{"formula": "RbYS2", "sg": "R-3m", "xc": "DFT (LDA)", "volume per atom [Å³/atom]": 25.5, "measured": "volume 26.95 Å³/atom (302 K, diffraction)"}
{"formula": "wurtzite cadmium telluride", "case": "started as wurtzite", "xc": "DFT-PBE", "Voigt–Reuss–Hill shear modulus [GPa]": 12.99, "E_Hill [GPa]": 34.69, "single-crystal elastic constant C11 [GPa]": 53.37, "single-crystal elastic constant C12 [GPa]": 28.33, "single-crystal elastic constant C13 [GPa]": 22.38, "measured": "CdTe (F-43m): shear modulus 14.2 GPa; CdTe (zincblende, F-43m): Young's modulus 37 GPa"}
{"formula": "manganese orthotellurate", "sg": "R-3", "xc": "DFT-PBE", "remark": "not the ground state", "volume per atom [Å³/atom]": 12.5, "measured": "volume 12.11 Å³/atom (293 K, diffraction)"}
{"formula": "HfWV2O8", "sg": "Cmmm", "case": "no spin", "xc": "DFT (LDA)", "DOS within ~0.4 eV of EF [states/eV per atom]": 0.767}
{"formula": "ordered ZnGeAs0.5P1.5", "sg": "C2", "case": "at 4.5 GPa", "xc": "HSE06@PBE", "theoretical band gap [eV]": 1.74}
{"formula": "NbN", "sg": "Fm-3m", "xc": "MACE-MPA-0 (machine-learned potential)", "Voigt–Reuss–Hill shear modulus [GPa]": 63.72, "E_Hill [GPa]": 179.8, "single-crystal elastic constant C11 [GPa]": 635.3, "single-crystal elastic constant C12 [GPa]": 184.8, "single-crystal elastic constant C44 [GPa]": 17.07, "νH": 0.411, "measured": "shear modulus 165 GPa (Voigt average of elastic constants measured by neutron scattering), Young's modulus 400 GPa (sound velocity), C11 608 GPa (295 K, neutron scattering), C12 134 GPa (295 K, neutron scattering), C44 117 GPa (295 K, neutron scattering), Poisson's ratio 0.26 (sound velocity)"}
{"formula": "tetragonal tungsten disilicide", "case": "+2% biaxial strain in the (001) plane, other dimensions held", "xc": "DFT-PBE", "average nearest-neighbor distance [angstrom]": 2.608, "d_min(W–first shell) [angstrom]": 2.636, "longest W–X distance (X = first-shell neighbor) [angstrom]": 2.665}
{"formula": "SrAuAs (strontium gold arsenide)", "sg": "P63/mmc", "case": "+3% biaxial strain in the (10-10) plane", "xc": "DFT (r2SCAN)", "volume per atom [Å³/atom]": 25.8}
{"formula": "8H-SiC", "sg": "P63mc", "case": "-4.5% uniaxial strain along [0001], other dimensions held", "xc": "DFT (LDA)", "effective mass of electrons [mₑ]": 0.38, "measured": "unstrained SiC (α, P63mc): electron mass 0.6 m_e (averaged effective mass)"}
{"formula": "MnFePtNi5 intermetallic", "sg": "P4/mmm", "xc": "DFT-PBEsol", "volume per atom [Å³/atom]": 11.4}
{"formula": "rock-salt InSb", "sg": "Fm-3m", "case": "+1% uniaxial strain along [111]", "xc": "DFT-PBEsol", "a-axis lattice constant [angstrom]": 6.039, "density [g/cm3]": 7.135, "average nearest-neighbor distance [angstrom]": 3.020, "d_min(In–first shell) [angstrom]": 3.020, "longest In–X distance (X = first-shell neighbor) [angstrom]": 3.020, "mean transverse normal strain [%]": -0.489, "measured": "unstrained InSb (F-43m): density 5.77 g/cm³ (300 K)"}
{"formula": "orthorhombic ZnGeN2", "sg": "Pna21", "case": "-0.5% biaxial strain in the (100) plane", "xc": "DFT-PBE", "longest N–X distance (X = first-shell neighbor) [angstrom]": 2.059, "ε⊥ (normal to the (100) plane) [%]": 0.327}
{"formula": "WAl3", "sg": "I4/mmm", "xc": "DFT (LDA)", "DOS within ~0.2 eV of EF [states/eV per atom]": 0.672}
{"formula": "Hf3NbC4 (hafnium niobium carbide)", "sg": "Pm-3m", "case": "at 8 GPa", "xc": "DFT (LDA)", "remark": "doubtful", "DOS at the Fermi level [states/eV per atom]": 0.197}
{"formula": "TaVS5 (tantalum vanadium sulfide)", "sg": "P2/m", "case": "at 6 GPa", "xc": "PET-OMAD-S (machine-learned potential)", "volume per atom [Å³/atom]": 17.3}
{"formula": "ordered In0.4Al0.6P0.4As0.6", "sg": "R3m", "case": "at 2 GPa", "xc": "DFT-PBEsol", "lowest Γ-point phonon frequency excluding acoustic modes (imaginary reported as negative) [cm⁻¹]": 37.53}
{"formula": "wurtzite CdS", "sg": "P63mc", "case": "at 4 GPa", "xc": "DFT-PBE", "ΔV/V [%]": -6.248}
{"formula": "ordered Cd0.5Mg0.5S0.5Se0.5", "sg": "P3m1", "case": "+1.5% uniaxial strain along [1-100], other dimensions held", "xc": "DFT (r2SCAN)", "harmonic mean of the directional hole effective masses [mₑ]": 0.478}
{"formula": "GdAu4C4 (gadolinium gold carbide)", "sg": "P42/nnm", "xc": "PBE+U", "volume per atom [Å³/atom]": 19.3}
{"formula": "Pb5Ge3O8", "sg": "Cm", "case": "-1% biaxial strain in the (010) plane", "xc": "rev-vdW-DF2", "theoretical direct band gap [eV]": 0.761}
{"formula": "WSnSi (tungsten tin silicide)", "sg": "Cm", "xc": "DFT (LDA)", "volume per atom [Å³/atom]": 16.1}
{"formula": "ordered Ta0.4Nb0.6C", "sg": "Amm2", "xc": "DFT (r2SCAN)", "remark": "doubtful: it includes the strain energy of another functional's geometry", "formation energy from the elements [eV per atom]": -0.27}
{"formula": "ordered Hf2.5Zr2.5Pt3", "sg": "Amm2", "case": "+1% biaxial strain in the (001) plane", "xc": "DFT-PBEsol", "theoretical band gap [eV]": 0.00}
{"formula": "2H-AgGaO2", "sg": "P63/mmc", "case": "-1.2% biaxial strain in the (0001) plane", "xc": "PET-MAD-S 1.6+D3(BJ) (machine-learned potential)", "lowest Γ-point phonon frequency excluding acoustic modes (imaginary reported as negative) [cm⁻¹]": 30.86}
{"formula": "ordered Cd0.25Hg0.75Te", "sg": "P-43m", "xc": "Stillinger-Weber (force field)", "Voigt–Reuss–Hill shear modulus [GPa]": 15.72, "E_Hill [GPa]": 41.96, "single-crystal elastic constant C11 [GPa]": 58.21, "single-crystal elastic constant C12 [GPa]": 34.47, "single-crystal elastic constant C44 [GPa]": 18.96, "νH": 0.335}
{"formula": "orthorhombic lanthanum dititanate", "sg": "Cmc21", "case": "-0.5% biaxial strain in the (010) plane", "xc": "SevenNet-l3i5+D3(BJ) (machine-learned potential)", "remark": "without LO-TO splitting", "top zone-centre optical mode [cm⁻¹]": 787}
{"formula": "MoCrO4 (molybdenum chromium oxide)", "sg": "Cmm2", "case": "+2% uniaxial strain along [100]", "xc": "DFT (r2SCAN)", "DOS within ~0.4 eV of EF [states/eV per atom]": 0.160, "maximum local spin moment [μ_B]": 2.703}
{"formula": "ZrW3Si4 (zirconium tungsten silicide)", "sg": "Pmm2", "xc": "revPBE", "remark": "doubtful: it includes the strain energy of another functional's geometry", "formation energy from the elements [eV per atom]": -0.09}
{"formula": "PbAl2ZrO6 (lead aluminum zirconium oxide)", "sg": "R32", "xc": "DFT-PBEsol", "theoretical band gap [eV]": 2.16}
{"formula": "2H-lead iodide", "case": "-1.5% biaxial strain in the (0001) plane", "xc": "PBE+D3(BJ)", "a-axis lattice constant [angstrom]": 4.490, "c-axis length [angstrom]": 7.076, "density [g/cm3]": 6.195, "average nearest-neighbor distance [angstrom]": 3.230, "d_min(Pb–first shell) [angstrom]": 3.230, "longest Pb–X distance (X = first-shell neighbor) [angstrom]": 3.230, "measured": "unstrained PbI2 (2H, P-3m1): a = 4.56, c = 6.98 Å; unstrained PbI2 (P-3m1): density 6.16 g/cm³ (specific gravity)"}
{"formula": "V2HfMoO8 (vanadium hafnium molybdenum oxide)", "sg": "Cmmm", "xc": "hybrid DFT (HSE06)", "theoretical band gap [eV]": 0.00}
{"formula": "Ta3VO10 (tantalum vanadium oxide)", "sg": "Pm", "case": "-1.5% biaxial strain in the (100) plane", "xc": "DFT-PBEsol", "a-axis lattice constant [angstrom]": 3.928, "lattice parameter b [angstrom]": 3.727, "c-axis length [angstrom]": 12.50, "density [g/cm3]": 6.841, "average nearest-neighbor distance [angstrom]": 1.823, "d_min(Ta–first shell) [angstrom]": 1.821}